Simulation summary

* Ta₂O₅ (tantalum(V) oxide) [Pmmn], (100) biaxial strain, ε = +1%: GGA-PBE average volume per atom 14.3 Å^3/atom [expt.: unstrained Ta2O5 (Pmmm): volume = 12.73 Å³/atom (diffraction)]
* Na₄CrO₄ [P1̄]: PBE+U average volume per atom 14.2 Å^3/atom